First-principles data

Compound, Space group, System, observed, Functional, Mean atomic volume [A^3/atom]
rhombohedral SnSi₁₃, No. 160, -, -, r²SCAN, 21.1
monoclinic Rb₂HfBr₄I₂, No. 12, "ε_[010] = +1.2%, uniaxial", -, PET-OMat-S (machine-learned potential), 41.4
rhombohedral ordered Ti₀.₂Zr₀.₈, No. 166, -, -, GGA-PBEsol, 20.8
monoclinic AsSAt, No. 11, -, -, HSE, 33.6
orthorhombic TiNb₆Ga, No. 38, -, -, r2SCAN+SOC, 17.5
orthorhombic Y₂ZrScP₂, No. 71, -, -, r2SCAN+D3(BJ), 20.5
Al2B3N5, Imm2, at 3 GPa, -, PET-OMat-S+D3(BJ) (machine-learned potential), 7.5
rhombohedral GeSc₂SeTe₃, No. 160, -, -, DFT-LDA, 25.9
rhombohedral Zn₃Ga₂Se₆, No. 146, -, -, DFT-LDA, 22.5
hexagonal ZrIrAl, No. 194, -, -, r²SCAN, 17.3
zinc-blende Si₀.₅Ge₀.₅, -, "ε_[001] = +3.6%, uniaxial", -, DFT-LDA, 21.1
orthorhombic MoPt₂, No. 71, (100)-plane biaxial strain: -0.8%, unstrained MoPt2 (Immm): volume 15.06 Å³/atom (diffraction), r2SCAN+SOC, 14.9
trigonal In₃N₂P, No. 156, "ε_[112̄0] = +1%, uniaxial", -, r²SCAN, 18.6
In3Al2N5, I-4m2, -, -, DFT-LDA, 12.9
monoclinic Sc₂SnSe₄, No. 12, -, -, PET-OMat-S (machine-learned potential), 27.0
trigonal BaSr₂NbSn₂O₉, No. 156, -, -, r²SCAN, 13.8
D019 Fe₃Sn, No. 194, -, volume 13.98 Å³/atom (diffraction), HISS, 14.9
monoclinic ordered Ba₀.₂₅Sr₀.₂₅Ca₀.₅AuAg, No. 12, -, -, GGA-PBEsol, 24.1
tetragonal Sn₃SSeTe, No. 107, -, -, MACE-MPA-0 (machine-learned potential), 29.0
Zr2Au3In2, R-3m, -, -, HSE, 21.5
orthorhombic CaMg₅Ge₂O₂, No. 44, -, -, HISS, 15.8
monoclinic ordered Mg₀.₄Cd₀.₂Hg₀.₂Zn₀.₂Te, No. 8, -, -, SevenNet-l3i5 (machine-learned potential), 34.4
monoclinic Zn₃SiGe₂P₆, No. 5, -, -, r2SCAN+rVV10, 19.3
trigonal SrZnCu₂As₂, No. 164, -, -, r²SCAN, 18.3